When unstrained CdSe (P63mc) is measured, the volume is 28.05 Å³/atom (diffraction).
Q: What does LAK give for wurtzite cadmium(II) selenide [P6$_3$mc] (-3% uniaxial strain along [0001])?
A: The average volume per atom is 30.1 Å³/atom.